With r²SCAN, we obtain for half-Heusler PtHoSb an E_f of -1.38 eV atom⁻¹.

Calculations on BaCsSb (No. 62) with HSE yield a calculated E_g (direct) of 1.89 eV.

With r²SCAN, we obtain for ScCrO4 (I41/a) an E_f of -2.69 eV atom⁻¹.

With r2SCAN+rVV10, we obtain for MnBiTe2I (No. 160) a calculated band gap E_g of 1.42 eV.

With r²SCAN, we obtain for Ga2Co3Mn3C (No. 131) a max. atomic moment of 2.91 μB, a saturation magnetisation μ_0M_s of 1.41 T, an absolute value of the spin polarization at E_F of 19 % and a ferromagnetic stabilization energy relative to the lowest competing magnetic order of 25 meV per magnetic atom.

With r2SCAN+rVV10, we obtain for AuNaSe (No. 70) an E_f of -0.67 eV atom⁻¹.

With a test of r2SCAN+U's magnetic order (no splitting calculated), we obtain for FeCuSmBaO5 (No. 99) an average altermagnetic splitting ⟨ΔE⟩ from HSE06 of 0.000 eV.

With r²SCAN, we obtain for Mn3Fe2Ga (I41md) a V/N of 13.4 Å^3/atom.

Calculations on manganese diphosphide (MnP2) (No. 58) with r²SCAN yield an E_f of -0.40 eV atom⁻¹.

With HSE, we obtain for SnOsTiMg (No. 216) a calculated band gap E_g of 1.20 eV.

Measurements on BAs (F-43m) find a band gap of 1.82 eV (zincblende). Calculations on c-boron arsenide (start: r²SCAN) with GW (G0W0 from r2SCAN) yield a calculated band gap E_g of 2.06 eV.

In the lab, GaPd2 (Pnma) shows a volume of 14.54 Å³/atom (diffraction). Calculations on GaPd2 (No. 189) with GGA-PBE yield a V/N of 15.1 Å^3/atom.

When V2MgO4 (Fd-3m) is measured, the density is 4.246 g/cm³ (spinel, X-ray density). With r²SCAN, we obtain for spinel V2MgO4 (No. 227) a crystal density of 4.30 g/cm3.

With HSE, we obtain for zirconium phosphite (Zr(HPO3)2) (No. 164) a calculated band gap E_g of 6.07 eV.

With GGA-PBEsol, we obtain for PdLaO3 (No. 148) a frontier d-band width W of 1.23 eV, a maximum hopping amplitude t_max of the frontier d bands of 0.243 eV and a spread of the on-site energies of the frontier d orbitals of 0.00 eV.

Calculations on SnLa3Se3 (No. 5) with r2SCAN+rVV10 yield a crystal density of 6.53 g/cm3 and an E_coh per atom of 5.43 eV atom⁻¹.

With r²SCAN, we obtain for TlAg3O3 (P63/m) a V/N of 15.4 Å^3/atom.

Calculations on chlorine(I) oxide (Cl2O) (No. 141) with rev-vdW-DF2 yield a V/N of 20.9 Å^3/atom.

With GGA-PBE, we obtain for OsCeSi2 (No. 63) a crystal density of 8.61 g/cm3, a decomposition energy (negative if stable) of 96 meV/atom, an E_coh per atom of 6.10 eV atom⁻¹ and a N(E_F) of 1.25 per eV per atom.

With r²SCAN, we obtain for PbZn2O4 (Imma) a V/N of 12.3 Å^3/atom.

Calculations on NaTe (No. 55) with r2SCAN+rVV10 yield a V/N of 28.2 Å^3/atom.

With DD-r2SCANH with spin-orbit coupling, we obtain for Fe2SeS3 (P21) an E_g^dir − E_g (DD-r2SCANH) of 0.00 eV.

With HSE, we obtain for germanium(II) chloride (GeCl2) (No. 62) a calculated E_g (direct) of 3.92 eV.

With r2SCAN+rVV10, we obtain for SbAs3Se6 (No. 1) a crystal density of 5.08 g/cm3, a decomposition energy (negative if stable) of 9 meV/atom and an E_coh per atom of 2.98 eV atom⁻¹.